Calculated properties

| Compound | Space group | Theory | Remark | Result | expt. |
|---|---|---|---|---|---|
| 1T-ZrS2 | P-3m1 | PBE+D3 | of the electrons alone, at long wavelengths | real part of the refractive index 3.18; Δn 0.895 | refractive index 3.14 (in the basal plane) |
| pyrite-type OsSe₂ | - | HSE06, corrected for spin-orbit coupling | - | calculated direct band gap 0.61 eV | - |
| YGa | Cmcm | BEEF-vdW | - | lattice parameter a 4.357 angstrom; cell parameter along the b axis 10.939 angstrom; c-axis length 4.072 angstrom | a = 4.302, b = 10.86, c = 4.073 Å (on the paper's own axes) |
| In₃Pd₂ | P3̄m1 | r²SCAN+rVV10 | - | volume per atom 19.7 Å3/atom | - |